{"compound": "trigonal Zn2SrN2", "space_group": "P-3m1", "method": "DFT (PBE)", "volume [Å³/atom]": 13.8}
{"compound": "trigonal ordered Sc0.5In0.5N", "space_group": "P3m1", "system": "O_N center (next to 3 In and 1 Sc), +3.6% biaxial strain in the (0001) plane, 1/18 doping", "method": "DFT (PBE)", "remark": "doubtful", "lattice constant c [Å]": 5.255}
{"compound": "trigonal AlB5N6", "space_group": "P31m", "system": "neutral V_N center (site 1 of 3), 36-atom simulation cell", "method": "PBE+D3(BJ)", "net spin moment of the cell [μB]": 0.999, "largest spin moment on one atom [μB]": 0.278}
{"compound": "(1 0 0)-oriented monoclinic PdCs2I2F4 surface", "space_group": "C2/m", "system": "13.3 Å thin film", "method": "DFT (PBE)", "surface energy [J/m2]": 0.12}
{"compound": "(0 0 1)-oriented C11b tungsten silicide surface", "system": "7.8 Å thin film", "method": "SevenNet-l3i5 (machine-learned potential)", "surface energy [J/m2]": 1.88}
{"compound": "MgZn4O5", "space_group": "I-4", "system": "(100) surface, 10.8 Å film", "method": "DFT (r2SCAN)", "calculated band gap [eV]": 1.60, "experiment": "Zn0.8Mg0.2O (alloy, wurtzite, P63mc): optical gap = 3.75 eV (film, 300 K, nominal composition, Mg fraction 0.1725 by EDX, Tauc plot of absorption)"}
{"compound": "CoNi2", "space_group": "P-3m1", "system": "(0001) surface, 12.0 Å film", "method": "DFT (r2SCAN)", "density of states within about 0.2 eV of the Fermi level [states/eV per atom]": 0.959, "spin polarisation near the Fermi level [%]": -69.99, "largest spin moment on one atom [μB]": 1.922}
{"compound": "cubic CoScTe", "space_group": "F-43m", "method": "RPBE", "calculated smallest direct gap [eV]": 1.338}
{"compound": "cubic AgLi3", "space_group": "Fm-3m", "method": "WC", "density of states within about 0.4 eV of the Fermi level [states/eV per atom]": 0.372}
{"compound": "(10-10)-oriented rhombohedral ZnCu surface", "space_group": "R-3m", "system": "6.0 Å thin film", "method": "WC", "remark": "doubtful", "density of states within about 0.2 eV of the Fermi level [states/eV per atom]": 0.331}
{"compound": "(11-20)-oriented CuPt-type Ga0.5In0.5As surface", "system": "6.2 Å thin film", "method": "hybrid DFT (HSE06)", "calculated band gap [eV]": 0.95, "experiment": "Ga0.5In0.5As (alloy): band gap = 0.8 eV (polycrystal, 100 K, direct, n = 5e16 to 2.5e18 cm-3, photoconductivity)"}
{"compound": "(11-20)-oriented hexagonal AlTi2N surface", "space_group": "P6_3/mmc", "system": "7.5 Å thin film", "method": "DFT (r2SCAN)", "work function [eV]": 3.29}
{"compound": "Fe2Ni4LiZnAl4", "space_group": "Pm", "method": "MACE-MPA-0 (machine-learned potential)", "energy of formation [eV/atom]": -0.37}
{"compound": "zinc-blende GaP", "space_group": "F-43m", "method": "DFT (PBE)", "lattice constant a [Å]": 5.508, "density [g/cm³]": 4.003, "mean distance to the nearest neighbour [Å]": 2.385, "mean distance from P to its 4 nearest neighbours [Å]": 2.385, "experiment": "a = 5.45 Å (zincblende, table headed low temperature), density = 4.13 g/cm³ (zincblende, 300 K)"}
{"compound": "half-Heusler yttrium platinum antimonide", "method": "hybrid DFT (HSE06)", "calculated band gap [eV]": 0.90, "experiment": "band gap = 0.16 eV (high-temperature resistivity)"}
{"compound": "hexagonal Mo2WNbS8", "space_group": "P-6m2", "system": "Sc_Mo center, 1 of 8 replaced", "method": "GFN1-xTB (tight binding)", "density of states within about 0.4 eV of the Fermi level [states/eV per atom]": 0.423}